[rVV10] CaPb2I6 (space group C2/m): enthalpy of formation = -1.32 eV atom⁻¹
[vdW-DF-C09] CaLaZnCu (space group P3m1): enthalpy of formation = -0.02 eV atom⁻¹
[HISS] V3B4 (space group Immm): V/N = 8.2 Å3/atom [experimental value: volume 8.62 Å³/atom (295 K, diffraction)]
[PET-OMat-S (machine-learned potential)] Ta2NbPd (space group P4/mmm): wavenumber of the lowest-lying optical phonon at the Brillouin zone centre (negative if imaginary) = 101.2 1/cm